Calculated properties

Calculations on K2Na2Li2Te5 in Imm2 with r²SCAN yield a volume of 31.4 Å³/atom.
With r²SCAN, we obtain for Li4Pd2SiAs in P-4m2, tetragonal a volume of 13.4 Å³/atom.
Calculations on Cs2S in Fm-3m with r2SCAN+rVV10 yield a volume of 43.8 Å³/atom. Experiment gives Cs2S (Pnma) a volume of 39.93 Å³/atom (diffraction).
With r²SCAN, we obtain for PbC4O4 in P4/mmm a volume of 14.1 Å³/atom.
With r²SCAN, we obtain for CaCo2Si2 in I4/mmm, tetragonal a volume of 14.8 Å³/atom.
Calculations on BiTe2 in P4/nmm, tetragonal with r2SCAN+rVV10 yield a volume of 31.2 Å³/atom.
Calculations on MgPd6BBi in P4/nmm, tetragonal with r²SCAN yield a volume of 15.5 Å³/atom.
Calculations on Hg2SnF4 in I4/mmm, tetragonal with r²SCAN yield a volume of 23.3 Å³/atom.
With r2SCAN+rVV10, we obtain for Pd2AuTl3 in Cmmm, orthorhombic a volume of 22.1 Å³/atom.
Calculations on Mg2Ti3O8 in C2/m, monoclinic with r²SCAN yield a volume of 11.0 Å³/atom.
Calculations on KAgBi2S4 in Cmc21, orthorhombic with r²SCAN yield a volume of 26.8 Å³/atom.
With r2SCAN+U, we obtain for He2MgNiF6 in R-3 a volume of 10.6 Å³/atom.
With r²SCAN, we obtain for K3BF6 in Fm-3m a volume of 13.7 Å³/atom.
Calculations on 3R-GaSe with vdW-DF-cx yield a volume of 24.5 Å³/atom. In experiments on GaSe (P63/mmc), the volume is 24.24 Å³/atom (diffraction).
Calculations on InGa8Sn in P2/m with r²SCAN yield a volume of 20.8 Å³/atom.
With r²SCAN, we obtain for KZn4AsP2 in R-3m, rhombohedral a volume of 20.6 Å³/atom.